First-principles data

Experiment gives Fe2TiO5 (pseudobrookite, Cmcm) a band gap of 2.3 eV. hybrid DFT (HSE06) predicts that Fe2TiO5 in P-1 has a calculated band gap of 3.24 eV. DFT (r2SCAN) gives Zn16SnSi16Sb31 (40-1) in C2 a γ_surf of 0.69 J/m². When Tl2Re3Se6 (C2/c) is measured, the volume is 23.44 Å³/atom (diffraction). r2SCAN+rVV10 predicts that Tl2Re3Se6 in C2/c has a V/N of 23.9 A^3/atom. r2SCAN+U gives ZnNi9O10 (120) in P-1 a γ_surf of 1.10 J/m². DFT (r2SCAN) predicts that zircon-type YAsO4 (100) has a valence band maximum below the vacuum level of 7.78 eV. HSE06 with spin-orbit coupling where it matters, averaged at 300 K, over all directions gives TbMoB4 in Pbam (remark: without spin-orbit coupling) an average hole effective mass (HSE06) of 0.48 m_e. r2SCAN+rVV10 predicts that Y4BeI5 in C2/m has an elongation of the Wulff polyhedron of 2.24, an equilibrium crystal shape (ECS) flatness of 1.295, a Wulff area fraction of the main facet family of 45 %, a weighted surface energy γ̄ (Wulff shape) of 0.33 J/m², an energy of formation of a 5 nm nanocrystal of -1.054 eV atom⁻¹ and an equilibrium crystal shape (ECS) sphericity Ψ of 0.77. DFT (r2SCAN) predicts that CaNi2Al3 in P6/mmm has a formation energy of -0.48 eV atom⁻¹. DFT (r2SCAN) gives Fe2Pt3Al (132) in Cmmm a r²SCAN ΔE_ads(O) of -0.39 eV. DFT (PBEsol) gives a dilute Rh solute in Ti5Al2C3 in R-3m an E_sol(Rh_Al) of -0.16 eV, a solution energy of Rh on the Al site at saturation of 1.46 eV and a change in supercell volume on replacing one aluminum atom with rhodium of -3.4 Å³. DFT (r2SCAN) predicts that Pd4Cu3 (31-1) in C2/m has a vacuum work function of 5.02 eV. DFT (r2SCAN) gives Ba6CuAg in P-31c a shear modulus of elasticity of 6 GPa and a modulus of elasticity of 15 GPa. r2SCAN+rVV10 predicts that Y2AsS in R-3m has a shear modulus of elasticity of 60 GPa and a modulus of elasticity of 148 GPa. DFT (r2SCAN) gives Ta7Nb8PbC16 in P-1 a formation energy of -0.42 eV atom⁻¹. r2SCAN+rVV10 predicts that KGe3Te4 (130) in Cmmm (remark: perhaps lowered by a distortion) has a γ_surf of 0.19 J/m². DFT (r2SCAN) gives Ti4CoBi2 in I4/mcm a mass per unit volume of 8.18 g/cc, an energy relative to competing phases of -31 meV/atom, a cohesive energy of 4.33 eV atom⁻¹ and a DOS(E_F) of 0.53 per eV per atom. r2SCAN+rVV10 predicts that In2AlAs3 in I-4m2 has a mass per unit volume of 5.09 g/cc, an energy relative to competing phases of 13 meV/atom and a cohesive energy of 3.47 eV atom⁻¹. As measured, AgAlS2 (I-42d) has a band gap of 3.13 eV (single crystal, room-temperature gap) and a band gap of 3.13 eV (chalcopyrite). hybrid DFT (HSE06) predicts that chalcopyrite AgAlS2 in I-42d has a calculated direct band gap of 3.21 eV and a calculated E_gap with SO coupling of 3.20 eV. DFT (r2SCAN) gives La2WN3 (010) in C2/m a γ_surf of 0.89 J/m². DFT (r2SCAN) predicts that RbBiO2 in C2/c has a mass per unit volume of 6.34 g/cc, an energy relative to competing phases of -27 meV/atom and a cohesive energy of 3.64 eV atom⁻¹. DFT (r2SCAN) gives V20BeSi4C7 (112) in Cmm2 a γ_surf of 3.05 J/m². r2SCAN+U gives CrSnAsO6 (11-22) in P312 (on: anion) a H adsorption energy at an anion site of -1.81 eV. r2SCAN+rVV10 predicts that SrSc2O2 (107) in I4/mmm has a γ_surf of 0.89 J/m². DFT (r2SCAN) predicts that WAlB in Cmcm has a mass per unit volume of 10.64 g/cc, an energy relative to competing phases of -20 meV/atom, a cohesive energy of 6.24 eV atom⁻¹ and a DOS(E_F) of 0.19 per eV per atom.